Calculations on the HgCu2GeSe3S (010) surface [Cm, no. 8] with r2SCAN (remark: on the CuSe side of (010), C next to Cu, H to Se) yield a DFT-r2SCAN energy of side-by-side CH4 dissociation products of 1.24 eV.
Calculations on lautite (CuAsS) [Pnma] with r²SCAN+rVV10 yield a formation enthalpy of -0.2 eV/atom. Experimentally, CuAsS (Pnma) has a formation enthalpy of -64.3 kJ/mol, or -0.222 eV per atom (at 298 K, by electromotive force measurements).
With the study of adsorption in HSE06 (starting from r²SCAN's structures), we obtain for the (10-10) surface of Zr5Pb3Ge [P63/mcm] a HSE06-calculated hydrogen adsorption energy ΔE_H of -1.08 eV, a HSE06-calculated sulfur adsorption energy ΔE_S of -3.13 eV and a ΔΔE_ads(H − S) from HSE06 hybrid DFT of 2.05 eV.
With r²SCAN+rVV10, we obtain for CsSnTeSe2 [P-1] a magnetization M of 0.0 μB/atom.
Calculations on ZnIn2SnP4 [I-42m] with r²SCAN+rVV10 yield a compression modulus of 73 GPa.
Calculations on Cs2AsTe3 [P2_1/c, no. 14] with r²SCAN+rVV10 yield a modulus of rigidity of 7 GPa and a Young's modulus E of 18 GPa.
Calculations on Cu3TbTe3 [R-3, no. 148] with r²SCAN+rVV10 yield a compression modulus of 57 GPa.
Calculations on Ir2MoTi3 [Cmmm, no. 65] with r2SCAN yield a mass density of 11.54 g/cm3, a formation energy with respect to competing phases of -9 meV atom⁻¹, an E_coh per atom of 6.45 eV/atom and a density of states at the Fermi energy of 0.37 per eV per atom.
With r2SCAN, we obtain for Cs2K4Zn2O5 [C2/m] a formation enthalpy of -1.4 eV/atom.
With r2SCAN, we obtain for Mo3W2C [P4_132, no. 213] (no spin) a mass density of 13.09 g/cm3, an E_coh per atom of 6.55 eV/atom and a density of states at the Fermi energy of 0.676 per eV per atom.
Calculations on AlGaZnO4 [Imma, no. 74] with HSE06 yield a theoretical minimum direct band gap of 5.17 eV, a theoretical electronic band gap E_g with SOC included of 5.09 eV, a mass density of 5.43 g/cm3 and a formation energy with respect to competing phases of 7 meV atom⁻¹.
Calculations on the ordered Sn0.9375Si0.0625H4 (010) surface [P1, no. 1] with r²SCAN+rVV10 yield a surface energy per unit area of 0.1 J/m².
With r2SCAN, we obtain for La2ZrN3 [Immm] a compression modulus of 150 GPa.
With HSEsol, we obtain for Cd8HgMg15Te8Se16 [P1, no. 1] an average volume per atom of 29 Å^3/atom.
Calculations on the NiScLaP2 (01-13) surface [P-3m1, no. 164] (no spin) with r2SCAN yield a surface energy per unit area of 1.3 J/m².
Calculations on barium zincate (BaZnO2) [Cmcm, no. 63] with r2SCAN (remark: without LO-TO splitting) yield a maximum zone-center phonon frequency (no LO-TO splitting) of 644 cm⁻¹.